Calculated properties

Formula	Space group	System	Method	Remark	Result	lab value
orthorhombic Sn2ZrTiO6	Amm2	-	PBE	-	volume 15 Å^3/atom	-
bcc lithium	-	-	PBEsol	-	N(E) within ~0.2 eV of EF 0.484 states/eV per atom; Fermi velocity averaged over the Fermi surface 8.314 10⁵ m/s; G_VRH 4.17 GPa; VRH Young's modulus 11.34 GPa; elastic constant C11 14.40 GPa; elastic constant C12 12.97 GPa	shear modulus 4.2 GPa (β (bcc, A2)), Young's modulus 11.7 GPa (bcc), C11 13.5 GPa (bcc, 298 K), C12 11.2 GPa (298 K, EBSD-coupled nanoindentation)
InCu3O2	R-3m	at 7.5 GPa	PBEsol	without LO-TO splitting	top zone-centre optical mode 609 cm⁻¹	-
rhombohedral barium titanate	-	under uniaxial strain of -3% in the [0001] direction	PET-OMat-S (machine-learned potential)	-	volume 13 Å^3/atom	unstrained BaTiO3 (R3m): volume 12.83 Å³/atom (diffraction)
TaWS4	-	nanosheet	PBE	-	work function Φ 5.8 eV	-
hexagonal K6MnO4	P63mc	AFM, alternating (0001) planes	PBE+U	doubtful: it includes the strain energy of another functional's geometry	energy relative to the FM-initialized state -20.67 meV per Mn atom	-
B2 CoAl	Pm-3m	-	PBEsol	-	N(E) within ~0.2 eV of EF 0.417 states/eV per atom; Fermi velocity averaged over the Fermi surface 3.268 10⁵ m/s	-
hcp nickel	P63/mmc	-	PBE	-	net magnetic moment μ 0.6 μB/atom	Ni (fcc): saturation moment per atom 0.62 μB (total moment, extrapolated to 0 K, spontaneous magnetisation)
SnGe	Pmma	-	PBEsol	-	longest Sn bond length in the first coordination shell 2.778 angstrom	-
trigonal In3GaSe2S2	P3m1	biaxially strained by +1.5% in the (0001) plane	PBE+D3(BJ)	-	volume 27 Å^3/atom	-
tetragonal Ge2HfZrO6	P4/mmm	-	SevenNet-0 (machine-learned potential)	-	G_VRH 48.33 GPa; VRH Young's modulus 132.4 GPa; elastic constant C11 233.7 GPa; elastic constant C12 183.2 GPa; elastic constant C13 90.37 GPa; elastic constant C33 325.8 GPa	-
NbGeCSi	P3m1	-	PET-OMAD-S (machine-learned potential)	-	ΔHf 0.1 eV atom⁻¹	-